Calculated properties

formula; symmetry; case; theory; result; experimental value
B-vanadia; No. 15; -; DFT-HSE06; theoretical band gap 2.64 eV; V2O5 (Pmmn): optical gap 2.31 eV (powder, diffuse reflectance)
ScWB4; No. 65; temperature: 600, bands: hse06, doping: 20; Boltzmann transport with scattering in proportion to the density of states (r²SCAN's bands fitted to HSE06's, with spin-orbit coupling); "S (n-type, 10²⁰ cm⁻³, 600 K, τ ∝ 1/DOS) -67 uV/K; thermoelectric power for 10²⁰ holes/cm³ at 600 K in the DOS scattering model -62 uV/K"; -